Computed values

Al2CS (P3m1), biaxial ε∥ = -1.6%, (11-20) plane / MACE-MPA-0 (machine-learned potential) / E_strained − E_unstrained 5.202 meV/atom / mean in-plane normal stress in the tension-positive convention -3.350 GPa
SrPbSn2Se6 (P4/mmm), on the lattice of BaPbSn2Se6 / r2SCAN meta-GGA / theoretical band gap 0.00 eV
cubic trisilicon tetranitride / GFN1-xTB (tight binding) / ΔE relative to P63/m 68.29 meV/atom
silicon dioxide (SiO2) (Pna21), uniaxially strained by +1.6% along [001] / HSE06@PBE / theoretical minimum direct band gap 7.487 eV; vs measured: unstrained SiO2 (P42/mnm): optical gap 8.75 eV (single crystal, 290 K, optical absorption threshold)
MgGa2GeN4 (I-4), (001) plane strained biaxially by +1.5%, remaining dimensions unchanged / GLLB-SC / theoretical band gap 3.19 eV
sodium hydride (NaH) (Fm-3m) / PBE+D3(BJ) / cell volume per atom 13.1 A^3/atom; vs measured: volume 14.53 Å³/atom (diffraction)
W-Cu-Al compound WCuAl4 (Cmme) / PET-MAD-S 1.6 (machine-learned potential) / cell volume per atom 16.1 A^3/atom
PbSiGe2 (P3m1) / PET-OMat-S (machine-learned potential) / elastic tensor component C44 20.55 GPa / Poisson's ratio (Hill) 0.295 / longitudinal wave velocity of the polycrystalline aggregate 3.625 km/s / S-wave velocity of the polycrystalline material 1.956 km/s / Debye temperature derived from elastic moduli 216.0 K
Ru2GeSi (Pmn21), biaxial ε∥ = +0.5%, (001) plane / DFT (PBEsol) / cell volume per atom 14.0 A^3/atom
Ti-Cu compound TiCu (R-3m) / DFT (PBE) / formation energy 0.11 eV per atom; vs measured: TiCu (P4/nmm): formation enthalpy -22.25 kJ/mol (calorimetry)
GaAlAsSb (R3m), biaxial ε∥ = -2%, (0001) plane / SCAN / theoretical band gap 0.00 eV
titania (TiO2) (P3221) / DFT (PBEsol) / theoretical band gap 3.35 eV; vs measured: TiO2 (anatase, I41/amd): band gap 3.3 eV (298 K, stated as direct)
Zr3RuN4 (P-6m2) / r2SCAN meta-GGA / density 7.718 g/cm3 / ⟨dNN⟩ 2.250 angstrom / a-axis lattice constant 3.158 angstrom / lattice parameter c 10.73 angstrom / mean Ru-site bond distance (CN = 6) 2.236 angstrom
Y2InGaO6 (yttrium indium gallium oxide) (P-6m2) / DFT-LDA / hole effective mass (harmonic mean over directions) 1.176 m_0
anti-Ruddlesden-Popper Ca4Sb2O (I4/mmm) / PBE+D4 / cell volume per atom 25.5 A^3/atom; vs measured: volume 25.53 Å³/atom (diffraction)
B2 NiMn (Pm-3m), -4.5% uniaxial strain along [111], other dimensions held / MEAM (force field) / E_strained − E_unstrained 22.94 meV/atom / σ (uniaxial, tension positive) -14.83 GPa
HfVO4 (Pmc21), +0.5% uniaxial strain along [001] / DFT-LDA (remark: doubtful) / spin polarization around the Fermi energy 47.06 %
CsYHf2O6 (cesium yttrium hafnium oxide) (P4/mmm) / DFT (PBE) / hole effective mass (harmonic mean over directions) 1.624 m_0
cubic cesium lead trifluoride / PET-MAD-S 1.6 (machine-learned potential) / formation energy -2.72 eV per atom
Ga2PAs (P-4m2), on the lattice of In2PAs / DFT-LDA (remark: doubtful) / elastic tensor component C44 36.67 GPa / Poisson's ratio (Hill) 0.010 / longitudinal wave velocity of the polycrystalline aggregate 4.142 km/s / S-wave velocity of the polycrystalline material 2.914 km/s / Debye temperature derived from elastic moduli 316.0 K
cubic perovskite rubidium trifluorozincate (Pm-3m), applied [110]–[001] shear of +2.25% / DFT (PBEsol) / E_strained − E_unstrained 0.838 meV/atom / shear stress component 0.859 GPa
Ga8Se5S3 (P3m1) / r²SCAN+D3(BJ) (remark: doubtful: it includes the strain energy of another functional's geometry) / formation energy -0.73 eV per atom
InGaAl2N4 (indium gallium aluminum nitride) (P-42m), applied [110]–[001] shear of +6.75% / GW (G0W0@PBE) / theoretical minimum direct band gap 2.939 eV
Sn3GeO8 (Cmmm) / revTPSS (remark: doubtful: it includes the strain energy of another functional's geometry) / ΔE vs. Immm order -4.365 meV/atom
CoPd2Si6 (cobalt palladium silicide) (Immm) / DFT (PBE) (remark: without LO-TO splitting) / top zone-centre optical mode 355 1/cm
LaY3O6 (lanthanum yttrium oxide) (R3), biaxial ε∥ = -1%, (0001) plane / CHGNet 0.3.0 (machine-learned potential) / cell volume per atom 15.5 A^3/atom
GeSi2N4 (P21/m), biaxial ε∥ = -1%, (001) plane / vdW-DF (remark: doubtful) / electron band mass 0.57 m_0
Mn-Cu-Zn-Al compound MnCuZnAl (P4mm), applied [100]–[001] shear of +3.38% / DFT (PBEsol) / theoretical band gap 0.00 eV
GaAlN2 (gallium aluminum nitride) (P3m1), uniaxially strained by -2% along [1-100] / PET-MAD-S 1.6 (machine-learned potential) / E_strained − E_unstrained 4.444 meV/atom / σ (uniaxial, tension positive) -6.372 GPa
CaRu2PAs (I4mm) / DFT (PBE) / density of states within about 0.2 eV of the Fermi energy 0.292 states/eV per atom
Ba3Sn2Te7 (barium tin telluride) (I4/mmm) / r²SCAN+D3(BJ)-ATM / formation energy -1.01 eV per atom
Cu2MnN2 (copper manganese nitride) (P-3m1) / r2SCAN meta-GGA / formation energy 0.09 eV per atom